Calculations on CoWI5 (space group C2/m) with r2SCAN+U+rVV10 yield a net magnetization of 0.00 μ_B/atom. Calculations on B2 rubidium fluoride with r2SCAN+rVV10 yield a mean atomic volume of 18.7 Å³/atom. As measured, RbF (Fm-3m) has a volume of 22.43 Å³/atom (diffraction). With DFT-r2SCAN, we obtain for tetragonal ordered In0.75Al0.25N (space group I-42m, #121) a mean atomic volume of 14.1 Å³/atom. Calculations on Sr2PdH4 (space group Pnma) with r2SCANh yield a formation energy per atom of -0.67 eV atom⁻¹.